{"formula": "Al3FeTi3Si2", "sg": "P-62m", "case": "vanadium substituting for Ti, 5.56% V doping", "xc": "HSE", "remark": "doubtful: the cell isn't fully relaxed", "near-Fermi-level density of states (DOS, window half-width ≈ 0.4 eV) [states/eV per atom]": 0.448}
{"formula": "Zn5Au6Mg (001)", "sg": "Immm", "case": "film thickness 19.7 Å", "xc": "SevenNet-l3i5 (machine-learned potential)", "surface formation energy [J m⁻²]": 0.67}
{"formula": "CaY2HfP4", "sg": "P2/m", "case": "neutral Y vacancy (site 2 of 2), 32-atom cell", "xc": "HSE", "near-Fermi-level density of states (DOS, window half-width ≈ 0.4 eV) [states/eV per atom]": 0.291}
{"formula": "SnAg2Ca", "sg": "Pmmn", "xc": "DFT-LDA", "near-Fermi-level density of states (DOS, window half-width ≈ 0.4 eV) [states/eV per atom]": 0.238}
{"formula": "SrN6", "sg": "Fddd", "xc": "PET-OMat-S (machine-learned potential)", "E_f [eV/atom]": -0.29, "measured": "formation enthalpy 7.193 kJ/mol (thermochemical measurement)"}
{"formula": "ZnBaP", "sg": "C2/m", "xc": "BEEF-vdW", "remark": "doubtful: it includes the strain energy of another functional's geometry", "E_f [eV/atom]": -0.75}
{"formula": "YNiCu", "case": "(110) film, about 9 Å thick (on the ordered crystal's own axes), with Au for the outermost Cu", "xc": "GGA-PBEsol", "electron work function [eV]": 3.67}
{"formula": "Zn3SeTe2 (010)", "sg": "Cc", "case": "film thickness 6.3 Å", "xc": "HSE", "mean nearest-neighbour (NN) spacing [Å]": 2.483, "geometric slab thickness excluding atomic radii [Å]": 4.735, "minimum interatomic distance [Å]": 2.407}
{"formula": "SrGeTeO6", "sg": "P312", "xc": "HSE", "E_f [eV/atom]": -1.90}
{"formula": "Cd3SSe2", "sg": "P63mc", "case": "(10-10) surface, 7.3 Å film", "xc": "HSE", "mean nearest-neighbour (NN) spacing [Å]": 2.540, "geometric slab thickness excluding atomic radii [Å]": 5.538, "minimum interatomic distance [Å]": 2.424}
{"formula": "Y3PtAl3Ge2", "sg": "P-62m", "case": "(10-10) surface, 18.0 Å film", "xc": "HISS+SOC", "calculated band-gap energy [eV]": 0.00}
{"formula": "Cd3CaO2S2", "sg": "Pmm2", "xc": "HSE", "remark": "doubtful: the cell and its end members may not have kept one structure", "energy of mixing ΔE_mix (reference states: Ca2OS and Cd2OS, both in space group Pmmn) [meV/atom]": -39.88}
{"formula": "AgAlO2 (silver aluminate)", "sg": "Pna2_1", "case": "(100) surface plane, film thickness 10.7 Å", "xc": "HSE", "ionization potential [eV]": 6.08}
{"formula": "NaRbO (100)", "sg": "P4/nmm", "case": "film thickness 4.0 Å", "xc": "HSE", "ionization potential [eV]": 2.54}
{"formula": "NiCoFe3 (11-20)", "sg": "R3m", "case": "film thickness 3.7 Å", "xc": "r²SCAN", "remark": "not the ground state", "electron work function [eV]": 3.92}
{"formula": "Cs2PbBrI3", "sg": "Immm", "case": "(100) surface, 8.8 Å film", "xc": "MS0", "calculated band-gap energy [eV]": 2.04}